- Y3Fe2Zn (P4/mmm): DFT-HSE06 (remark: doubtful) volume 23.0 Å³ per atom
- Ga₂Se₂Te (I4₁md), uniaxial strain ∥ [001]: +0.5%: PET-OMat-S (machine-learned potential) volume 30.4 Å³ per atom [measured: unstrained Ga2Se2Te (I41md): volume 28.26 Å³/atom (diffraction)]
- ordered Zn₀.₇₅Hg₀.₂₅S₀.₇₅Se₀.₂₅ (Pm): vdW-DF3-opt2 volume 21.8 Å³ per atom
- CaMn2O8 (P-3m1): DFT (LDA) volume 13.3 Å³ per atom
- NbNi₄Ga (C2/m), -2% equibiaxial strain in (010): DFT-PBEsol volume 11.9 Å³ per atom
- LiCaAs (P-6m2): DFT-r2SCAN volume 21.5 Å³ per atom
- GaPSe₄ (P4̄2c), at 0.5 GPa: rVV10 volume 27.7 Å³ per atom
- CaMg₂Se₃ (Immm): DFT-PBEsol volume 22.0 Å³ per atom
- Ta₄NbMo₇ (I4/mmm): DFT-PBEsol volume 16.1 Å³ per atom
- HfFeGa₅ (P4/mmm), uniaxial strain ∥ [100]: -2.4%: PET-OMAD-S (machine-learned potential) volume 15.4 Å³ per atom
- LaLuSi2O7 (C2): DFT-PBEsol volume 13.3 Å³ per atom
- B2 iron monosilicide, +2% equibiaxial strain in (001): DFT-r2SCAN volume 10.4 Å³ per atom
- Fe3Ga (Immm), -1% uniaxial strain along [010]: DFT-PBEsol volume 11.6 Å³ per atom [measured: unstrained Fe3Ga (Pm-3m): volume 12.45 Å³/atom (diffraction)]
- InGa3PAs3 (Amm2): DFT-r2SCAN volume 23.5 Å³ per atom
- Nb₂AlC (R3̄m): PET-MAD-S 1.6 (machine-learned potential) volume 14.6 Å³ per atom
- ordered Mo₀.₂₅W₀.₇₅O₃ (Pm), +1.6% equibiaxial strain in (001): DFT-HSE06 volume 14.2 Å³ per atom
- lanthanum scandate (P6₃/mmc): DFT (LDA) volume 14.5 Å³ per atom [measured: LaScO3 (Pnma): volume 13.31 Å³/atom (diffraction)]
- ordered Mg₀.₆Zn₀.₄Te (I4̄m2), uniaxial strain ∥ [001]: +2.25%: DFT-PBEsol volume 31.3 Å³ per atom
- Cd₃Se₂Te (I4̄m2): Stillinger-Weber (force field) volume 29.7 Å³ per atom
- tungsten mononitride (P6₃/mmc): PET-OMat-S (machine-learned potential) volume 10.2 Å³ per atom [measured: WN (P-6m2): volume 10.23 Å³/atom (diffraction)]
- Zr2AlB6 (R-3m): DFT-r2SCAN volume 9.8 Å³ per atom
- LiTaPtZn (F4̄3m): DFT (LDA) volume 13.9 Å³ per atom
- Li₃SbSeS₃ (Cm): DFT-HSE06 volume 22.6 Å³ per atom
- Rb2SiGeH6 (Pm): N12 volume 18.6 Å³ per atom